Task: estimate the r²SCAN result for monoclinic OsBi₂LiO₆ (P2₁/c).
Answer: largest atom-resolved magnetic moment 1.29 μB, volume magnetization μ_0M 0.00 T and energy by which FM order is favored over the best competing order -61 meV per magnetic atom

Q: What does r²SCAN give for Pb4CuO5 (P422)?
A: The largest atom-resolved magnetic moment is 0.55 μB and the volume magnetization μ_0M is 0.00 T.

Q: What does r2SCAN+U give for orthorhombic CrCaCsF₆ (Imma)?
A: The largest atom-resolved magnetic moment is 2.39 μB, the volume magnetization μ_0M is 0.00 T and the energy by which FM order is favored over the best competing order is -13 meV per magnetic atom.

Task: estimate the r²SCAN result for tetragonal ZnAgTi₂ (I4/mmm).
Answer: largest atom-resolved magnetic moment 0.82 μB, volume magnetization μ_0M 0.00 T, absolute value of the spin polarization at E_F 0.0 % and energy by which FM order is favored over the best competing order -4 meV per magnetic atom

Q: What does r²SCAN give for orthorhombic Ni₄CoAs₂ (Pnnm)?
A: The largest atom-resolved magnetic moment is 1.87 μB, the volume magnetization μ_0M is 0.00 T, the absolute value of the spin polarization at E_F is 0.0 % and the energy by which FM order is favored over the best competing order is -18 meV per magnetic atom.

Task: estimate the r2SCAN+rVV10 result for rhombohedral Ti₃GdTe₆ (R3̄).
Answer: largest atom-resolved magnetic moment 7.10 μB, volume magnetization μ_0M 0.40 T, absolute value of the spin polarization at E_F 100 % and energy by which FM order is favored over the best competing order 15 meV per magnetic atom

When FeLiO2 (I41/amd) is measured, the ordered moment is 4.5 μB (tetragonal, for Fe, 77 K).
Task: estimate the HSE result for gamma-FeLiO₂.
Answer: largest atom-resolved magnetic moment 4.00 μB, volume magnetization μ_0M 0.00 T and energy by which FM order is favored over the best competing order -153 meV per magnetic atom

Q: What does r²SCAN give for tetragonal Ga₂Ir₃OsMn₂ (P4̄m2)?
A: The largest atom-resolved magnetic moment is 3.57 μB, the volume magnetization μ_0M is 0.00 T, the absolute value of the spin polarization at E_F is 0.0 % and the energy by which FM order is favored over the best competing order is -58 meV per magnetic atom.

Q: What does r²SCAN give for BaCuO2 (Cmcm)?
A: The largest atom-resolved magnetic moment is 0.57 μB, the volume magnetization μ_0M is 0.00 T and the energy by which FM order is favored over the best competing order is -6 meV per magnetic atom.

Experimentally, MnCsF4 (P4/n) has an ordered moment of 4 μB (for Mn, 2.2 K, neutron powder diffraction).
Task: estimate the r2SCAN+U result for orthorhombic MnCsF₄ (Pbam) (remark: the magnetic order is undecided).
Answer: largest atom-resolved magnetic moment 3.29 μB, volume magnetization μ_0M 0.46 T and energy by which FM order is favored over the best competing order 0.0 meV per magnetic atom

Q: What does r²SCAN give for orthorhombic Ni₂Co₂MgLa (Imm2)?
A: The largest atom-resolved magnetic moment is 1.60 μB, the volume magnetization μ_0M is 0.41 T, the absolute value of the spin polarization at E_F is 15 % and the energy by which FM order is favored over the best competing order is 10 meV per magnetic atom.

Task: estimate the r2SCAN+U result for orthorhombic CrMgRb₂F₆ (Cmmm).
Answer: largest atom-resolved magnetic moment 3.12 μB, volume magnetization μ_0M 0.00 T and energy by which FM order is favored over the best competing order -2.2 meV per magnetic atom

Q: What does r²SCAN give for AgF3 (Fd-3m)?
A: The largest atom-resolved magnetic moment is 0.27 μB, the volume magnetization μ_0M is 0.00 T, the absolute value of the spin polarization at E_F is 0.0 % and the energy by which FM order is favored over the best competing order is -5 meV per magnetic atom.

Experiment gives SnFe3 (P63/mmc) an ordered moment of 2.27 μB (single crystal, for Fe, 2 K, SQUID saturation magnetisation per Fe) and a saturation magnetisation of 1.48 T (300 K).
Q: What does r²SCAN give for cubic SnFe₃ (Pm3̄m)?
A: The largest atom-resolved magnetic moment is 2.80 μB, the volume magnetization μ_0M is 1.64 T, the absolute value of the spin polarization at E_F is 14 % and the energy by which FM order is favored over the best competing order is 88 meV per magnetic atom.

Task: estimate the r2SCAN+U+rVV10 result for Cs2VI2Cl3 (Cmmm).
Answer: largest atom-resolved magnetic moment 1.81 μB, volume magnetization μ_0M 0.00 T and energy by which FM order is favored over the best competing order -11 meV per magnetic atom

Q: What does r2SCAN+U give for triclinic K₆Ni₅Mn₆O₂₃ (P1)?
A: The largest atom-resolved magnetic moment is 2.66 μB, the volume magnetization μ_0M is 0.00 T and the energy by which FM order is favored over the best competing order is -5 meV per magnetic atom.

Q: What does r2SCAN+U+rVV10 give for tetragonal FeBa₂O₃Br (P4/nmm)?
A: The largest atom-resolved magnetic moment is 3.75 μB, the volume magnetization μ_0M is 0.00 T and the energy by which FM order is favored over the best competing order is -148 meV per magnetic atom.

In the lab, EuMg2Sb2 (P-3m1) shows a saturation moment per atom of 1.4 μB (trigonal CaAl2Si2-type, single crystal, in a saturating field, 1.8 K, isothermal magnetization up to 5.5 T).
Task: estimate the r2SCAN+rVV10 result for EuMg2Sb2 (P-3m1) (remark: the magnetic order is undecided).
Answer: largest atom-resolved magnetic moment 6.92 μB, volume magnetization μ_0M 0.00 T and energy by which FM order is favored over the best competing order 0.0 meV per magnetic atom

Task: estimate the r2SCAN+rVV10 result for triclinic V₂Nb₂O₇F₅ (P1).
Answer: largest atom-resolved magnetic moment 0.60 μB, volume magnetization μ_0M 0.00 T and energy by which FM order is favored over the best competing order -9 meV per magnetic atom

Task: estimate the r²SCAN result for MgNiSe2 (P-3m1).
Answer: largest atom-resolved magnetic moment 1.39 μB, volume magnetization μ_0M 0.00 T and energy by which FM order is favored over the best competing order -36 meV per magnetic atom

Q: What does r²SCAN give for cubic Co₃Si (Fm3̄m)?
A: The largest atom-resolved magnetic moment is 1.81 μB, the volume magnetization μ_0M is 1.18 T, the absolute value of the spin polarization at E_F is 53 % and the energy by which FM order is favored over the best competing order is 131 meV per magnetic atom.

Task: estimate the r2SCAN+U result for orthorhombic CrNiO₄ (Cmcm).
Answer: largest atom-resolved magnetic moment 1.67 μB, volume magnetization μ_0M 0.00 T and energy by which FM order is favored over the best competing order -6 meV per magnetic atom

Task: estimate the r²SCAN result for Ba2SrCu3O6 (C2/m).
Answer: largest atom-resolved magnetic moment 0.57 μB, volume magnetization μ_0M 0.00 T and energy by which FM order is favored over the best competing order -75 meV per magnetic atom

Q: What does r²SCAN give for V4Zn2O (P4/mmm)?
A: The largest atom-resolved magnetic moment is 2.00 μB, the volume magnetization μ_0M is 0.00 T, the absolute value of the spin polarization at E_F is 0.0 % and the energy by which FM order is favored over the best competing order is -125 meV per magnetic atom.

Q: What does r²SCAN give for tetragonal GaRu₄W₂Sb (P4/mmm)?
A: The largest atom-resolved magnetic moment is 0.57 μB, the volume magnetization μ_0M is 0.10 T, the absolute value of the spin polarization at E_F is 39 % and the energy by which FM order is favored over the best competing order is 6 meV per magnetic atom.

Q: What does r²SCAN give for tetragonal ZnPd₂Mn (P4/mmm)?
A: The largest atom-resolved magnetic moment is 4.12 μB, the volume magnetization μ_0M is 0.00 T, the absolute value of the spin polarization at E_F is 0.0 % and the energy by which FM order is favored over the best competing order is -180 meV per magnetic atom.

Q: What does r2SCAN+U give for cubic WGdRa₂O₆ (Fm3̄m) (remark: the magnetic order is undecided)?
A: The largest atom-resolved magnetic moment is 6.82 μB, the volume magnetization μ_0M is 0.00 T and the energy by which FM order is favored over the best competing order is -1 meV per magnetic atom.

Task: estimate the r2SCAN+U result for orthorhombic CrCoSr₂O₅ (Pmc2₁).
Answer: largest atom-resolved magnetic moment 2.50 μB, volume magnetization μ_0M 0.00 T and energy by which FM order is favored over the best competing order -16 meV per magnetic atom

Q: What does r²SCAN give for rhombohedral Mg₈Ce₂As₇ (R3̄m) (remark: the magnetic order is undecided)?
A: The largest atom-resolved magnetic moment is 1.02 μB, the volume magnetization μ_0M is 0.00 T, the absolute value of the spin polarization at E_F is 0.0 % and the energy by which FM order is favored over the best competing order is -2 meV per magnetic atom.

Q: What does r2SCAN+rVV10 give for triclinic CuSe₆Cl₂ (P1̄)?
A: The largest atom-resolved magnetic moment is 0.43 μB, the volume magnetization μ_0M is 0.00 T and the energy by which FM order is favored over the best competing order is -10 meV per magnetic atom.

Task: estimate the GGA-PBE result for antifluorite OsK₂Br₆.
Answer: largest atom-resolved magnetic moment 1.21 μB, volume magnetization μ_0M 0.08 T, absolute value of the spin polarization at E_F 100 % and energy by which FM order is favored over the best competing order 13 meV per magnetic atom

As measured, Fe4LuGe2 (Pnnm) has an ordered moment of 0.44 μB (orthorhombic low-temperature phase, powder, for Fe, neutron diffraction).
Task: estimate the r²SCAN result for orthorhombic Fe₄LuGe₂ (Pnnm).
Answer: largest atom-resolved magnetic moment 2.64 μB, volume magnetization μ_0M 1.09 T, absolute value of the spin polarization at E_F 9 % and energy by which FM order is favored over the best competing order 21 meV per magnetic atom